Pd3Cd [Pmm2, no. 25]; r²SCAN; computed VBM–CBM gap: 0.00 eV
ordered In0.4Al0.6P [I-4m2, no. 119], under 2 GPa pressure; GFN1-xTB (tight binding); atomic volume: 22.8 A^3/atom
NaFeI4 [I-4]; r2SCAN50; highest spin magnetic moment among all atomic sites: 4.120 μ_B
CaCd2ZnSe4 [R3m, no. 160]; HSE; unit-cell parameter a: 4.320 Å; c-axis lattice parameter: 43.05 Å; mass density: 4.628 g cm⁻³; mean nearest-neighbour (NN) spacing: 2.608 Å
aluminium arsenide, +0.5% isotropic strain within the (111) plane; GGA-PBEsol; atomic volume: 23.1 A^3/atom [measured: unstrained AlAs (F-43m): volume 22.67 Å³/atom (diffraction)]
Rb3NbSe4 [I-43m, no. 217]; GGA-PBEsol; atomic volume: 34.9 A^3/atom
baria [P42/mnm, no. 136]; evGW0@r2SCAN; computed VBM–CBM gap: 2.71 eV [measured: BaO (Fm-3m): band gap 4.2 eV (single crystal)]
InGaB2N4 [I-42m, no. 121]; PET-OMat-S (machine-learned potential); lowest optical phonon frequency at Γ (imaginary shown as negative): 194.0 1/cm; average lattice thermal conductivity at 300 K: 24.70 W/(m K); κL (⊥ c, 300 K): 25.08 W/(m K); κL along the c axis at 300 K: 23.95 W/(m K); mean phonon thermal conductivity κph at 300 K, excluding phonon-isotope scattering: 25.08 W/(m K)
yttrium(III) nitride [P63/mmc, no. 194], shear strain of +1.5% between the [1-100] and [11-20] directions; HSE; computed VBM–CBM gap: 1.68 eV [measured: unstrained YN (Fm-3m): band gap 1.5 eV]
cadmium carbodiimide [I-42d, no. 122], +1.5% isotropic strain within the (100) plane; HSE (remark: without LO-TO splitting); highest Γ-point phonon frequency: 2094 1/cm
barium carbonate [Imm2, no. 44]; r2SCAN+D3(BJ); atomic volume: 15.9 A^3/atom [measured: BaCO3 (Pnma): volume 15.22 Å³/atom (diffraction)]
Cs3AuBr2 [Immm, no. 71]; r²SCAN; unit-cell parameter a: 5.158 Å; lattice constant b: 7.301 Å; c-axis lattice parameter: 15.53 Å; mass density: 4.291 g cm⁻³; mean nearest-neighbour (NN) spacing: 3.651 Å; average nearest-neighbor distance around Cs (CN = 6): 3.652 Å
TiSi2C3 [Pmm2, no. 25]; GGA-PBEsol (remark: doubtful); electron effective mass m*: 0.57 m_0
Sr6Sb2AsBr3 [C2/m, no. 12]; HSE; computed VBM–CBM gap: 1.75 eV
HfSe [P63/mmc, no. 194]; LDA; electronic DOS in a window of about ±0.4 eV centered on the Fermi energy: 0.330 states/eV per atom
germanium(II) selenide [P4/nmm, no. 129], cell parameters taken from GeS; rVV10; mean nearest-neighbour (NN) spacing: 2.769 Å; ⟨d⟩ from the Se site to its 6 NNs: 2.780 Å